First-principles data

Measurements on InTe (Fm-3m) find a volume of 29.22 Å³/atom (diffraction).
Task: estimate the LDA result for rhombohedral indium telluride (InTe) (space group R3m, No. 160).
Answer: V/N 33.7 Å3/atom